DFT results

Compound & Symmetry & System & Functional & Remark & Volume per atom [Å³ per atom] & experimental value \\
\hline
In2GaAlP4 & P3m1 & P3m1 order with 20% unlike pairs & PBE & - & 23.5 & - \\
InGaSeTe & Cm & +1.5% biaxial strain in the (100) plane & PET-OMAD-S+D3(BJ) (machine-learned potential) & - & 28.1 & - \\
TiMoN2 & P-6m2 & - & PET-OMat-S (machine-learned potential) & - & 9.9 & - \\
InGa2As3 & P63mc & - & r2SCAN & - & 24.7 & - \\
Li3PSeS3 & Aem2 & - & PBE & - & 20.7 & - \\
BaAl2ZrO6 & R32 & - & PET-OMAD-S (machine-learned potential) & - & 10.8 & - \\
Ta3VS10 & Pm & - & PET-MAD-S 1.6 (machine-learned potential) & doubtful: it relaxed to a cell whose proportions differ from the given one's by over 8% & 28.2 & - \\
Na6O2BrI & P4/mmm & +1% biaxial strain in the (100) plane & PBE & - & 20.7 & - \\
RuGe2 & Cmce & - & PET-MAD-S 1.6 (machine-learned potential) & - & 16.0 & - \\
BaZrSn2O7 & Imma & - & rigid-ion Morse (force field) & - & 13.6 & - \\
Si5C2Ge2Sn & R3m & - & PET-MAD-S 1.6 (machine-learned potential) & - & 17.3 & - \\
GeSiCSn & P3m1 & +0.8% biaxial strain in the (0001) plane & r2SCAN & - & 18.8 & - \\
OsSi & P63/mmc & started as NiAs type & PBEsol & - & 14.5 & OsSi (P213): volume 13.22 Å³/atom (diffraction) \\
ferroelectric LiNbO3 & - & -3% uniaxial strain along [1-100] & MACE-MPA-0+D3(BJ) (machine-learned potential) & - & 10.7 & unstrained LiNbO3 (R3c): volume 10.62 Å³/atom (293 K, diffraction) \\
IrPt2NiSi4 & Pm & - & PBEsol & - & 13.9 & - \\
wurtzite BN & - & - & non-SCC DFTB (tight binding) & - & 6.4 & BN (F-43m): volume 5.91 Å³/atom (diffraction) \\
BiCoS3 & P4mm & +1% uniaxial strain along [001] & PET-OMat-S (machine-learned potential) & doubtful: it relaxed to a cell whose proportions differ from the given one's by over 8% & 20.5 & - \\
Ag2PbSiO4 & P-3m1 & at 4 GPa & LDA & - & 13.3 & - \\
Cs2CdS2O6 & R-3m & - & MACE-MPA-0+D3(BJ) (machine-learned potential) & - & 18.3 & - \\
Sc3Fe4IrC2 & P4/mbm & - & PBE & - & 12.4 & - \\
Li2CdSiO4 & C2/m & +1.2% biaxial strain in the (001) plane & PBEsol & - & 9.8 & unstrained Li2CdSiO4 (Pnma): volume 11.11 Å³/atom (diffraction) \\
CoNiO2 & R-3m & - & PBEsol & - & 8.8 & - \\
Nb7Ni6 & R-3m & +1% biaxial strain in the (0001) plane & CHGNet 0.3.0 (machine-learned potential) & - & 14.8 & - \\
GaAlO3 & R32 & - & PBEsol & - & 9.2 & - \\
In2PAs & P-4m2 & - & PET-OMAD-S (machine-learned potential) & - & 26.8 & - \\
ScZn2Ge2 & I4/mmm & - & PBEsol & - & 17.2 & - \\
InAl3P2As2 & Pmm2 & at 0.5 GPa & BLYP & - & 24.7 & - \\
HfSSe & P-3m1 & P-3m1 order with 38% unlike pairs & PBE+D3(BJ) & - & 22.9 & - \\
Cd2TeSe & P-4m2 & -2.4% biaxial strain in the (110) plane & Stillinger-Weber (force field) & - & 29.9 & - \\
quartz-type AlAsO4 & - & +1% biaxial strain in the (0001) plane & PBE & - & 14.8 & unstrained AlAsO4 (P3121): volume 13.66 Å³/atom (diffraction) \\
AgNi2BiO4 & C2/m & - & PBE+U & - & 15.4 & - \\
SbTe2 & P-3m1 & - & rev-vdW-DF2 & - & 31.6 & - \\